Calculated properties

Within rev-vdW-DF2, MoOI adsorbed on Si-terminated tetragonal MoSi2(112) (remark: this method missed its lab check on binding energies) is found to have a harmonic Gibbs free energy of adsorption at 10 Pa and 200 °C of -4.40 eV, a harmonic Gibbs free energy of adsorption at 10 Pa and 300 °C of -4.09 eV and a harmonic Gibbs free energy of adsorption at 10 Pa and 400 °C of -3.79 eV. AlMe2Cl adsorbed on α-quartz SiO2(0001) with 9.7 F per nm² (coverage 0.70 per nm², intact) was studied in r2SCAN+rVV10 (remark: not checked against measurements; counts from the monomer, though the vapour can be largely dimers; at best metastable, as a reacted form is lower in r2SCAN+rVV10), where its binding energy to the surface (negative if bound) equals -0.56 eV. Within transition-state theory on r2SCAN+rVV10, the reaction RuCpEt(CO)2 → C9H9O2Ru* + H* (by C-H scission; RuCpEt(CO)2 = dicarbonyl(cyclopentadienyl)(ethyl)ruthenium) at a full inhibitor layer of butanethiol (bound by BuSH → C4H9S* + ½ H2; 5.7 per nm²) on Ru (0001), bare (cell footprint 1.57 nm², gas pressure set to 10 Pa) (remark: not checked against measurements; from a constrained structure, not a true saddle; the final products' energy is unknown; the inhibitors move aside, over an unknown barrier; with estimated vibrations) is found to have a log10 of the net rate per site in s⁻¹ at 150 °C, ignoring competing reactions of -57.7, a log10 of the net rate per site in s⁻¹ at 250 °C, ignoring competing reactions of -47.3 and a log10 of the net rate per site in s⁻¹ at 350 °C, ignoring competing reactions of -40.2. Within hybrid DFT (HSE06), interstitial O in amorphous In-Ga-Zn oxide (In:Ga:Zn = 10:1:1) (at a site where it rests at charge 0 as a peroxide ion, with O bonded to In at 2.13 Å, In at 2.20 Å, and O bonded to In at 2.14 Å, In at 2.29 Å, In at 2.47 Å) (remark: a learned potential made the glass; not checked against measurements, and a related check on crystals missed; a single hole may be bound too weakly; one site in one model) is found to have an effective electron correlation energy (U) of -0.10 eV. B2 ruthenium monoaluminide (space group #221) was studied in RPA@PBEsol//rev-vdW-DF2 (remark: not checked against measurements), where its formation energy equals -0.67 eV atom⁻¹. In the lab, it shows a formation enthalpy of -124.1 kJ/mol (powder, direct synthesis calorimetry). the aqueous cleavage of the Si-N bond of Si(NHSiH3)3-NH2 (a cluster model of silicon nitride) by H3PO4 with H3O⁺ (3 further explicit waters, etchant at 1 mol/L, its parts already together, associative path) was studied in ωB97M-V/SMD//B3LYP-D4 (remark: this method missed its lab check; ωB97M-V's Si-N barriers are far below those from measured etch rates), where its Gibbs free energy barrier at 25 °C (largest rise from the reactants or any preceding minimum) equals 16.3 kJ mol⁻¹ and its log10(k_Eyring/s⁻¹) per bond at 25 °C with 1 mol/L pre-associated etchant equals 9.9. The etch step (*Ge)2(*GeH)GeH + HBr(g) → (*Ge)2(*GeH)GeBr + H2(g) (HBr replacing H) on germanium (100) surface in the 2×1 reconstruction with one hydrogen atom at each end of every dimer (lateral cell size: 1.28 nm²) was studied in r2SCAN+rVV10 (remark: not checked against measurements), where its reactant adsorption energy (negative if bound) equals -0.21 eV, its ΔE (separated reactants → separated products) equals -0.89 eV, its reaction energy before product desorption (relative to isolated reactants) equals -0.93 eV and its desorption energy of the gas-phase product equals 0.04 eV. gaseous AsHF2 (name: difluoroarsine) was studied in PBE0-D3(BJ)//ωB97X-D3(BJ) (remark: not checked against measurements), where its ionization energy (adiabatic) equals 10.82 eV, its adiabatic electron affinity equals 0.86 eV and its vertical detachment energy of the anion equals 2.99 eV. indium-doped SiGe (F-43m) with a dopant concentration of 2.2×10²⁰ atoms/cm³ (0.926% of the silicon replaced) (neutral dopants arranged periodically in an ordered alloy, cell fixed to the undoped r2SCAN cell) was studied in DFT (r2SCAN) (remark: not checked against measurements), where its change in the hole Fermi energy due to spin-orbit coupling (measured down from the valence band edge, rigid-band undoped host, same hole count) equals 0.051 eV. Within DD-PBE0, a peroxide O-O bond arising from self-trapping of holes (net charge +2) in amorphous In-Ga-Zn-O with [In]:[Ga]:[Zn] = 1:3:6 (Fermi level at the conduction band minimum, against the perfect film) (remark: a learned potential made the glass; not checked against measurements, and a related check on crystals missed) is found to have a standard deviation over sites at the top of the valence band of the formation energy (charge +2) of 0.47 eV. Within PBE0-D3(BJ)//ωB97X-D3(BJ), gaseous MoCpF2 (name: (cyclopentadienyl)difluoromolybdenum) (remark: not checked against measurements; a ground state's spin is unsure) is found to have an ionization energy without geometry relaxation of 7.72 eV, an ionization energy (adiabatic) of 7.05 eV, a vertical electron affinity (VEA) of 0.94 eV and an adiabatic electron affinity of 1.20 eV. the gas-phase dissociative electron attachment e⁻ + CpH → C5H5 (SMILES [C]1=CCC=C1) + H⁻ (parent molecule: cyclopentadiene) was studied in ωB97M-V//ωB97X-D3(BJ) (remark: not checked against measurements), where its thermodynamic threshold (T = 0 K) equals 4.20 eV. Within HSE06 (relaxed in HSE06), interstitial O in amorphous In-Ga-Zn oxide (In:Ga:Zn = 3:1:1) (at a site where it rests at charge 0 as a peroxide ion, with O bonded to Zn at 2.01 Å, Zn at 2.01 Å, Zn at 2.09 Å, and O bonded to Zn at 1.95 Å, In at 2.42 Å, Zn at 2.46 Å) (remark: a learned potential made the glass; not checked against measurements, and a related check on crystals missed; one site in one model) is found to have a (-/0) thermodynamic transition level below the conduction band edge of 0.40 eV, a (2-/-) thermodynamic transition level below the conduction band edge of 1.20 eV, a (2-/0) thermodynamic transition level above the valence band edge of 1.68 eV, a (-/0) thermodynamic transition level above the valence band edge of 2.08 eV and a (2-/-) thermodynamic transition level above the valence band edge of 1.28 eV. the elementary step cyclo[C(C)CHCHCHCH]* → cyclo[C(C)CCHCHCH]* + H* on the Rh(211) surface was studied in harmonic transition-state theory on RPBE//rev-vdW-DF2, where its lg(k_fwd/s⁻¹) at 200 °C equals 5.1, its lg(k_fwd/s⁻¹) at 300 °C equals 6.5, its lg(k_fwd/s⁻¹) at 400 °C equals 7.5 and its log10 of the backward rate constant in site⁻¹ s⁻¹ at 300 °C and unit coverages equals 10.3. an O vacancy near the interface of amorphous HfO2 on amorphous Al2O3 (0.9 Å into the amorphous HfO2 from interface 1, total charge +2, reaction: H in the O vacancy + H on a nearby anion → the vacancy + H2) was studied in HISS + transition-state theory with a kT/h prefactor (remark: one path at one site in one model; may include a change elsewhere in the stack; the products have a lower arrangement; not checked against measurements), where its log10 kr (s⁻¹, ZPE-corrected, T = 125 °C) equals 6.5 and its log10 kr (s⁻¹, ZPE-corrected, T = 400 °C) equals 9.3. Within LAK on r2SCAN geometries, an O atom (bonded to 2 In and 1 Zn; 3.61 Å from the defect) at interstitial H (charge +1; as a hydroxyl; nearest metals Ga at 2.3 Å, Zn at 2.6 Å, In at 2.8 Å, In at 2.9 Å and In at 3.0 Å) in non-crystalline InGaZnO₄ (remark: such values missed their lab check; a learned potential made the glass; includes a lasting rearrangement of the glass) is found to have a ¹⁷O quadrupole coupling constant (C_Q) of 3.67 MHz. diffusion of the pair of substitutional S and a vacancy on Ni sites along the Σ5 (310)[001] symmetric tilt grain boundary in CsCl-type NiAl was studied in RPBE (remark: not checked against measurements), where its energy of the defect at the boundary minus that of the same defect in bulk NiAl equals -1.95 eV. Within optB88-vdW//rev-vdW-DF2, the dissociation of adsorbed SiHN(CH₃)₂ to adsorbed N(CH₃)₂ and SiH on Si-terminated HfSi(210) (lattice constants b < c < a) (remark: not checked against measurements) is found to have a ΔE_rxn (species adsorbed separately) of 0.62 eV. An interstitial H atom (Hᵢ) in 2H-aluminium nitride (μ_tot(q = +1) = 0 μB, μ_tot(q = 0) = 1 μB, q = +1 in a metastable atomic configuration) was studied in DD-r2SCAN (remark: one charge is never the lowest (negative U); one vibration describes it poorly; from an extrapolated curve; such barriers missed their lab check, and real ones can be far lower), where its classical electron capture barrier at charge +1 from the configuration coordinate diagram equals 0.04 eV and its non-radiative electron-capture barrier by Marcus theory, starting from charge state +1 equals 0.07 eV. Within transition-state theory on rev-vdW-DF2//r2SCAN+rVV10, the reaction HfCl4 → HfCl2* + Cl* + Cl* (in which further bonds part too) on Ta (110), bare (cell footprint 1.23 nm², gas pressure set to 10 Pa) (remark: this method missed its lab check on sticking probabilities; a higher saddle may lie on the way) is found to have a lg of the reactive collision probability at the surface at 250 °C of 0.0. the gas-phase dissociative electron attachment e⁻ + Rh(EtCp)(CO)2 → Rh(CO)2 + EtCp⁻ was studied in B2GP-PLYP-D3(BJ)//ωB97X-D3(BJ) (remark: not checked against measurements), where its thermodynamic threshold (T = 0 K) equals 2.40 eV. Within detailed balance with unit sticking on r2SCAN+rVV10//rev-vdW-DF2, I2 adsorbed on the (111) facet of NiSi₂ with Si as the terminating layer (remark: the same calculation in rev-vdW-DF2 missed its lab check on binding energies) is found to have a log10(k_des/s⁻¹) at 200 °C of 5.8, a log10(k_des/s⁻¹) at 300 °C of 7.4 and a log10(k_des/s⁻¹) at 400 °C of 8.5. The F–vacancy complex (F(O)–v(O)) in zincite (zinc monoxide) (charge +1, atom: Zn with 2 O at 1.97 Å, 1 F at 2.32 Å and 1 Zn at 2.69 Å, 1.6 Å from the defect) was studied in HSE06 ΔSCF on r2SCAN geometries (remark: such values missed their lab check, which had only other elements), where its Zn 2p core-level binding energy shift from the defect-free crystal equals 1.32 eV. Within scalar-relativistic Hartree-Fock, an isolated pair of neutral C and I atoms (lowest electronic state found, relative to the separate atoms) (remark: not checked against measurements) is found to have an interatomic potential energy U(r) at r = 0.5 Å of 701.1 eV, an interatomic potential energy U(r) at r = 0.6 Å of 405.6 eV, an interatomic potential energy U(r) at r = 0.7 Å of 246.7 eV, an interatomic potential energy U(r) at r = 0.8 Å of 157.5 eV, an interatomic potential energy U(r) at r = 0.9 Å of 103.7 eV and an interatomic potential energy U(r) at r = 1 Å of 68.64 eV.